First-principles data

Na3YBr6 (Fm-3m) / r²SCAN / formation energy from the elements: -1.90 eV atom⁻¹
TiMoCr$_2$ (Fm$\bar{3}$m) / PET-OMat-S (machine-learned potential) / formation energy from the elements: -0.01 eV atom⁻¹
ordered CuCdAs$_{0.25}$P$_{0.75}$ (P$\bar{4}$3m) / GGA-PBE / formation energy from the elements: 0.08 eV atom⁻¹
Gd$_3$PbVO$_8$ (Cmcm) / PBE+U / formation energy from the elements: -3.16 eV atom⁻¹
ordered MnS$_{0.5}$Se$_{0.5}$ (P4mm) / SevenNet-l3i5 (machine-learned potential) (remark: doubtful: it includes the strain energy of another functional's geometry) / formation energy from the elements: -0.45 eV atom⁻¹
HfN (P6$_3$mc) / PET-OMat-S (machine-learned potential) / formation energy from the elements: -1.42 eV atom⁻¹ [measured: HfN (Fm-3m): formation enthalpy -373.6 kJ/mol (298 K, Kubaschewski thermochemical tables)]
orthorhombic GeS (Pnma) / PET-OMAD-S (machine-learned potential) (remark: doubtful: it includes the strain energy of another functional's geometry) / formation energy from the elements: -0.28 eV atom⁻¹ [measured: formation enthalpy -69 kJ/mol (298 K)]
L21 Cu$_2$NiSn / r²SCAN / formation energy from the elements: 0.07 eV atom⁻¹ [measured: Cu2NiSn (alloy, Fm-3m): formation enthalpy -56.39 kJ/mol (298 K, tin solution drop calorimetry)]